We ran DFT-HSE06 on Rb2GeVF6 in Fm-3m, cubic and found that its theoretical E_gap is 3.54 eV.

When HgMg2Cs3F9 in P-3m1, trigonal is calculated with DFT-HSE06, the theoretical E_gap is 5.35 eV.

When Ga2RhNiCa in I-4m2, tetragonal is calculated with DFT-r2SCAN, the theoretical E_gap is 0.00 eV.

We ran DFT-HSE06 on SrMn3Cr4O12 in Im-3 and found that its theoretical E_gap is 0.00 eV.

When Sr2YbPaO6 in R-3m is calculated with DFT-HSE06, the theoretical E_gap is 4.67 eV.

We ran DFT-r2SCAN on Mo3Rh2Pt2 in P-1 and found that its theoretical E_gap is 0.00 eV.

We ran DFT-r2SCAN on Zn3Ni2Zr2 in C2/m, monoclinic and found that its theoretical E_gap is 0.00 eV.

When Y4N3F in Cmmm is calculated with DFT-HSE06, the theoretical E_gap is 0.00 eV.

When PbH3SBr3 in Cm is calculated with DFT-HSE06, the theoretical E_gap is 3.54 eV.

We ran DFT-HSE06 on RaNaH3 in Pm-3m, cubic and found that its theoretical E_gap is 3.19 eV.

We ran r²SCAN+rVV10 on HfAg2Fr2Se4 in C222, orthorhombic and found that its theoretical E_gap is 2.13 eV.

When CuAg3Cs4F12 in Im-3m, cubic is calculated with DFT-r2SCAN, the theoretical E_gap is 0.00 eV.

When Sn5Pd5Nd3 in C2/m, monoclinic is calculated with DFT-r2SCAN (remark: 4f levels left out), the theoretical E_gap is 0.00 eV.

When NiCa2Ge2 in C2/m, monoclinic is calculated with DFT-r2SCAN, the theoretical E_gap is 0.00 eV.

We ran DFT-HSE06 on Cs4ZnH6 in Cm and found that its theoretical E_gap is 3.83 eV.

We ran DFT-HSE06 on CoMgF5 in Immm, orthorhombic and found that its theoretical E_gap is 4.38 eV.

When Ag9Ge2O8I in C2/m is calculated with DFT-r2SCAN, the theoretical E_gap is 0.00 eV.

We ran DFT-HSE06 on ε-V4Ag2O11 and found that its theoretical E_gap is 1.89 eV. As measured, V4Ag2O11 (C2/m) has a band gap of 2.0 eV (nanostructure, diffuse reflectance).

We ran DFT-HSE06 on CeKCs2Br6 in Fm-3m, cubic and found that its theoretical E_gap is 4.72 eV.

We ran DFT-HSE06 on ReTl2OCl5 in I4mm, tetragonal and found that its theoretical E_gap is 1.95 eV.

When Ag3CaCl6 in P-1, triclinic is calculated with DFT-HSE06, the theoretical E_gap is 0.71 eV.

When VSc2Tl3Se6 in C2/m, monoclinic is calculated with r²SCAN+rVV10, the theoretical E_gap is 0.00 eV.

When CaB9N in R-3m is calculated with DFT-HSE06, the theoretical E_gap is 1.45 eV.

When Pb2HF5 in Cmcm, orthorhombic is calculated with DFT-HSE06, the theoretical E_gap is 5.22 eV.

We ran DFT-r2SCAN on CuCe3GeS7 in P63, hexagonal and found that its theoretical E_gap is 0.82 eV.

We ran DFT-HSE06 on CoFeY in P-6m2, hexagonal and found that its theoretical E_gap is 0.00 eV.

We ran DFT-r2SCAN on Rh3ZrSc2 in P4/mmm, tetragonal and found that its theoretical E_gap is 0.00 eV.

When In3PmNd2Te6 in C2/m, monoclinic is calculated with r²SCAN+rVV10 (remark: 4f levels left out), the theoretical E_gap is 0.00 eV.

When BaZrGeO5 in C2/c is calculated with DFT-HSE06, the theoretical E_gap is 5.35 eV.

When CoBaLiH6 in P312, trigonal is calculated with DFT-HSE06, the theoretical E_gap is 3.33 eV.

When Li3Ni2C4O12 in P1, triclinic is calculated with DFT-HSE06, the theoretical E_gap is 1.63 eV.

When MnZnCl6 in P-31m, trigonal is calculated with r²SCAN+U+rVV10, the theoretical E_gap is 1.18 eV.